Q: What does PET-MAD-S 1.6 (machine-learned potential) give for cubic AlTlFr2F6 (Fm-3m)?
A: The Hill-averaged shear modulus G_H is 16.43 GPa, the Young's modulus E in the Hill approximation is 43.26 GPa, the C11 is 66.14 GPa, the C12 is 25.78 GPa, the C44 is 14.32 GPa and the ν (Hill average) is 0.316.

Task: estimate the Stillinger-Weber (force field) result for rhombohedral Zn2Hg2CdTe5 (R3m).
Answer: Hill-averaged shear modulus G_H 17.74 GPa, Young's modulus E in the Hill approximation 47.30 GPa, C11 77.79 GPa, C12 36.86 GPa, C13 31.81 GPa and C33 69.95 GPa

Q: What does MACE-MPA-0 (machine-learned potential) give for rhombohedral PbCdO3 (R-3)?
A: The Hill-averaged shear modulus G_H is 38.36 GPa, the Young's modulus E in the Hill approximation is 103.6 GPa, the C11 is 205.7 GPa, the C12 is 113.6 GPa, the C13 is 76.33 GPa and the C33 is 134.2 GPa.

Task: estimate the DFT (r2SCAN) result for rhombohedral YLaO3 (R-3).
Answer: Hill-averaged shear modulus G_H 48.93 GPa, Young's modulus E in the Hill approximation 129.9 GPa, C11 230.9 GPa, C12 125.1 GPa, C13 84.10 GPa and C33 139.9 GPa

Task: estimate the PET-MAD-S 1.6 (machine-learned potential) result for orthorhombic TlLu2F7 (Cmmm).
Answer: Hill-averaged shear modulus G_H 27.58 GPa, Young's modulus E in the Hill approximation 72.72 GPa, ν (Hill average) 0.318, v_L (polycrystal) 3.839 km/s, shear sound speed (polycrystalline) 1.982 km/s and Debye temperature from elastic constants 260.8 K

Q: What does PET-MAD-S 1.6 (machine-learned potential) give for tetragonal Y2Mg3 (P4/mmm)?
A: The Hill-averaged shear modulus G_H is 21.29 GPa, the Young's modulus E in the Hill approximation is 54.17 GPa, the C11 is 51.08 GPa, the C12 is 32.99 GPa, the C13 is 34.22 GPa and the C33 is 51.56 GPa.

Q: What does SevenNet-0 (machine-learned potential) give for orthorhombic Al2ScYO6 (Pmn21)?
A: The Hill-averaged shear modulus G_H is 103.2 GPa, the Young's modulus E in the Hill approximation is 263.8 GPa, the highest Gamma-point phonon wavenumber of the calculated cell is 707.0 cm⁻¹, the ΔE_mix vs. Pnma ScAlO3 and Pnma YAlO3 is 10.08 meV per atom, the ν (Hill average) is 0.278 and the v_L (polycrystal) is 8.456 km/s.

Task: estimate the PET-OMat-S (machine-learned potential) result for hexagonal Al3NiSc3Si2 (P-62m).
Answer: Hill-averaged shear modulus G_H 69.93 GPa, Young's modulus E in the Hill approximation 170.7 GPa, C11 179.7 GPa, C12 58.11 GPa, C13 66.05 GPa and C33 177.7 GPa

Task: estimate the DFT (r2SCAN) result for C16N8H48BrCl3 (P1).
Answer: Hill-averaged shear modulus G_H 5.86 GPa, Young's modulus E in the Hill approximation 15.14 GPa, ΔE_mix vs. P21/c C4N2H12Br and P21/c C4N2H12Cl 0.227 meV per atom, ν (Hill average) 0.292, v_L (polycrystal) 3.846 km/s and shear sound speed (polycrystalline) 2.086 km/s

Q: What does MACE-MPA-0 (machine-learned potential) give for rhombohedral BiMgO3 (R-3)?
A: The Hill-averaged shear modulus G_H is 60.85 GPa, the Young's modulus E in the Hill approximation is 157.3 GPa, the C11 is 218.1 GPa, the C12 is 89.37 GPa, the C13 is 82.17 GPa and the C33 is 196.5 GPa.

Q: What does PET-OMat-S (machine-learned potential) give for Ru2PtAl3 (Cmmm)?
A: The Hill-averaged shear modulus G_H is 106.0 GPa, the Young's modulus E in the Hill approximation is 269.1 GPa, the ν (Hill average) is 0.270, the v_L (polycrystal) is 5.911 km/s, the shear sound speed (polycrystalline) is 3.321 km/s and the Debye temperature from elastic constants is 459.0 K.

Task: estimate the PET-OMAD-S (machine-learned potential) result for Ta3WMo2 (Cmmm).
Answer: Hill-averaged shear modulus G_H 63.12 GPa, Young's modulus E in the Hill approximation 173.1 GPa, ν (Hill average) 0.371, v_L (polycrystal) 4.460 km/s, shear sound speed (polycrystalline) 2.019 km/s and Debye temperature from elastic constants 266.7 K

Q: What does MACE-MPA-0 (machine-learned potential) give for MgHf4Zn (P4/mmm)?
A: The Hill-averaged shear modulus G_H is 44.53 GPa, the Young's modulus E in the Hill approximation is 115.3 GPa, the C11 is 166.8 GPa, the C12 is 35.69 GPa, the C13 is 82.38 GPa and the C33 is 107.9 GPa.

Task: estimate the MACE-MPA-0 (machine-learned potential) result for tetragonal BiLu2O2 (I4/mmm).
Answer: Hill-averaged shear modulus G_H 31.82 GPa, Young's modulus E in the Hill approximation 83.83 GPa, C11 113.5 GPa, C12 62.91 GPa, C13 45.02 GPa and C33 158.4 GPa

Task: estimate the MACE-MPA-0 (machine-learned potential) result for tetragonal Ga2ZrHf (I-4m2).
Answer: Hill-averaged shear modulus G_H 61.55 GPa, Young's modulus E in the Hill approximation 154.5 GPa, C11 161.7 GPa, C12 90.09 GPa, C13 57.83 GPa and C33 214.0 GPa

Task: estimate the MACE-MPA-0 (machine-learned potential) result for Co2Sn3 (P63/mmc).
Answer: Hill-averaged shear modulus G_H 42.34 GPa, Young's modulus E in the Hill approximation 111.9 GPa, C11 157.8 GPa, C12 85.53 GPa, C13 81.19 GPa and C33 134.4 GPa

Task: estimate the MACE-MPA-0 (machine-learned potential) result for orthorhombic TiZrLu2O7 (Imma).
Answer: Hill-averaged shear modulus G_H 93.66 GPa, Young's modulus E in the Hill approximation 239.5 GPa, highest Gamma-point phonon wavenumber of the calculated cell 807.9 cm⁻¹, ν (Hill average) 0.279, v_L (polycrystal) 6.425 km/s and shear sound speed (polycrystalline) 3.559 km/s

Task: estimate the PET-OMat-S (machine-learned potential) result for cubic FeLiCs2Cl6 (Fm-3m) (remark: not the ground state).
Answer: Hill-averaged shear modulus G_H 6.94 GPa, Young's modulus E in the Hill approximation 18.85 GPa, C11 24.72 GPa, C12 20.71 GPa, C44 14.86 GPa and ν (Hill average) 0.357

Task: estimate the MACE-MPA-0 (machine-learned potential) result for monoclinic Ga2AgSc2 (C2/m).
Answer: Hill-averaged shear modulus G_H 35.05 GPa, Young's modulus E in the Hill approximation 91.06 GPa, ν (Hill average) 0.299, v_L (polycrystal) 4.625 km/s, shear sound speed (polycrystalline) 2.477 km/s and Debye temperature from elastic constants 305.4 K

Q: What does DFT-PBEsol give for full-Heusler AuBa2Sb?
A: The Hill-averaged shear modulus G_H is 18.81 GPa, the Young's modulus E in the Hill approximation is 48.20 GPa, the ν (Hill average) is 0.282, the v_L (polycrystal) is 2.892 km/s, the shear sound speed (polycrystalline) is 1.594 km/s and the Debye temperature from elastic constants is 164.4 K.

Q: What does SevenNet-l3i5 (machine-learned potential) give for orthorhombic Cu5Ni6W (Cmmm)?
A: The Hill-averaged shear modulus G_H is 59.34 GPa, the Young's modulus E in the Hill approximation is 159.6 GPa, the highest Gamma-point phonon wavenumber of the calculated cell is 251.5 cm⁻¹, the ν (Hill average) is 0.344, the v_L (polycrystal) is 4.970 km/s and the shear sound speed (polycrystalline) is 2.420 km/s.

Task: estimate the MACE-MPA-0 (machine-learned potential) result for Sr2UCoO6 (Fm-3m).
Answer: Hill-averaged shear modulus G_H 31.45 GPa, Young's modulus E in the Hill approximation 85.92 GPa, C11 148.8 GPa, C12 85.90 GPa, C44 31.44 GPa and highest Gamma-point phonon wavenumber of the calculated cell 718.4 cm⁻¹

Q: What does PET-OMat-S+D3(BJ) (machine-learned potential) give for tetragonal ZnAg2Br4 (P-42m)?
A: The Hill-averaged shear modulus G_H is 3.99 GPa, the Young's modulus E in the Hill approximation is 11.16 GPa, the C11 is 22.59 GPa, the C12 is 13.20 GPa, the C13 is 19.62 GPa and the C33 is 25.89 GPa.

Q: What does EAM (force field) give for Co5Pt3Pd2 (P4/mmm)?
A: The Hill-averaged shear modulus G_H is 65.60 GPa, the Young's modulus E in the Hill approximation is 178.5 GPa, the C11 is 321.1 GPa, the C12 is 140.8 GPa, the C13 is 190.0 GPa and the C33 is 242.4 GPa.

Task: estimate the PET-OMAD-S (machine-learned potential) result for Mg3Y3Pt2Al (P-62m).
Answer: Hill-averaged shear modulus G_H 24.71 GPa, Young's modulus E in the Hill approximation 66.63 GPa, C11 102.8 GPa, C12 49.08 GPa, C13 67.91 GPa and C33 83.16 GPa

In experiments on CeO2 (Fm-3m), the shear modulus is 82.7 GPa (cubic fluorite, ceramic, ultrasonic shear sound speed and XRD density), the Young's modulus is 200 GPa (ceramic, 297 K), the C11 is 403 GPa (fluorite, single crystal, 298 K), the C12 is 105 GPa (Brillouin scattering), the C44 is 60 GPa (Brillouin scattering) and the Poisson's ratio is 0.3 (fluorite, 298 K).
Task: estimate the DFT-PBEsol result for ceria (CeO2) (Fm-3m).
Answer: Hill-averaged shear modulus G_H 80.56 GPa, Young's modulus E in the Hill approximation 212.1 GPa, C11 357.7 GPa, C12 110.3 GPa, C44 60.07 GPa and ν (Hill average) 0.317

Task: estimate the PET-MAD-S 1.6 (machine-learned potential) result for orthorhombic CdSrRaSb2 (Cmc21).
Answer: Hill-averaged shear modulus G_H 18.98 GPa, Young's modulus E in the Hill approximation 47.69 GPa, ν (Hill average) 0.257, v_L (polycrystal) 3.099 km/s, shear sound speed (polycrystalline) 1.774 km/s and Debye temperature from elastic constants 176.3 K

Q: What does DFT-PBEsol give for trigonal Ba3P2O2Se6 (P-3m1)?
A: The Hill-averaged shear modulus G_H is 11.79 GPa, the Young's modulus E in the Hill approximation is 31.48 GPa, the C11 is 37.14 GPa, the C12 is 25.66 GPa, the C13 is 20.96 GPa and the C33 is 91.78 GPa.

Task: estimate the EAM (force field) result for Pt2AuCu (P63/mmc).
Answer: Hill-averaged shear modulus G_H 48.54 GPa, Young's modulus E in the Hill approximation 135.2 GPa, C11 305.9 GPa, C12 203.6 GPa, C13 155.0 GPa and C33 270.6 GPa

Q: What does GFN1-xTB (tight binding) give for orthorhombic GaAlIn3P5 (C2221)?
A: The Hill-averaged shear modulus G_H is 29.80 GPa, the Young's modulus E in the Hill approximation is 78.42 GPa, the highest Gamma-point phonon wavenumber of the calculated cell is 379.4 cm⁻¹, the ΔE_mix vs. I-4m2 In3Ga2P5 and I-4m2 In3Al2P5 is -15.40 meV per atom, the ν (Hill average) is 0.316 and the empirical-model Hv is 4.500 GPa.

Task: estimate the PET-OMat-S (machine-learned potential) result for cubic Bi4U3Y (Pm-3m).
Answer: Hill-averaged shear modulus G_H 23.01 GPa, Young's modulus E in the Hill approximation 60.75 GPa, highest Gamma-point phonon wavenumber of the calculated cell 136.2 cm⁻¹, ΔE_mix vs. Fm-3m UBi and Fm-3m YBi 10.42 meV per atom and ν (Hill average) 0.320

Task: estimate the SevenNet-0 (machine-learned potential) result for orthorhombic BiSc5Se4 (Immm).
Answer: Hill-averaged shear modulus G_H 21.95 GPa, Young's modulus E in the Hill approximation 59.99 GPa, ν (Hill average) 0.367, v_L (polycrystal) 4.306 km/s, shear sound speed (polycrystalline) 1.975 km/s and Debye temperature from elastic constants 236.0 K